Calculated properties

Within r2SCAN, Ba2IrZnN (space group P4/mmm) (+2% uniaxial strain along [110]) (remark: without LO-TO splitting) is found to have a highest Γ-point phonon frequency of 792 1/cm. hexagonal YGe₂ (space group P6/mmm, No. 191) (same cell size and shape as YSi₂) was studied in PET-OMat-S (machine-learned potential) (remark: without LO-TO splitting), where its highest Γ-point phonon frequency equals 289 1/cm. orthorhombic Ti₂AgAl₃ (space group Cmmm, No. 65) (-0.75% (010) biaxial strain) was studied in PET-OMat-S (machine-learned potential) (remark: without LO-TO splitting), where its highest Γ-point phonon frequency equals 336 1/cm. Within HSE06, tetragonal YCo₂NiB (space group P4/mmm, No. 123) (same cell size and shape as YRh₂NiB) (remark: doubtful; without LO-TO splitting) is found to have a highest Γ-point phonon frequency of 588 1/cm. Within PBEsol, tetragonal In₄GaAs₄Sb (space group I4̄m2, No. 119) (+1.5% (001) biaxial strain) (remark: without LO-TO splitting) is found to have a highest Γ-point phonon frequency of 227 1/cm. B1 TaC was studied in LDA (remark: without LO-TO splitting), where its highest Γ-point phonon frequency equals 574 1/cm. SrCu3 (space group R-3m) was studied in PBEsol (remark: without LO-TO splitting), where its highest Γ-point phonon frequency equals 239 1/cm. As measured, CdP2 (P43212) has a highest zone-centre phonon of 465.7 cm⁻¹ (single crystal, infrared reflectance). Within PET-OMAD-S (machine-learned potential), tetragonal CdP₂ (space group I4₁22, No. 98) (remark: without LO-TO splitting) is found to have a highest Γ-point phonon frequency of 447 1/cm. Al3NP2 (space group P3m1) (-2% biaxial strain in the (0001) plane) was studied in r2SCAN (remark: without LO-TO splitting), where its highest Γ-point phonon frequency equals 695 1/cm. tetragonal BaAgSn₃ (space group I4mm, No. 107) was studied in r2SCAN (remark: without LO-TO splitting), where its highest Γ-point phonon frequency equals 158 1/cm. Within PET-MAD-S 1.6 (machine-learned potential), tetragonal MgZr₂Al (space group I4/mmm, No. 139) (remark: without LO-TO splitting) is found to have a highest Γ-point phonon frequency of 299 1/cm. Within r2SCAN, Ga3BP4 (space group P-4m2) (remark: without LO-TO splitting) is found to have a highest Γ-point phonon frequency of 645 1/cm.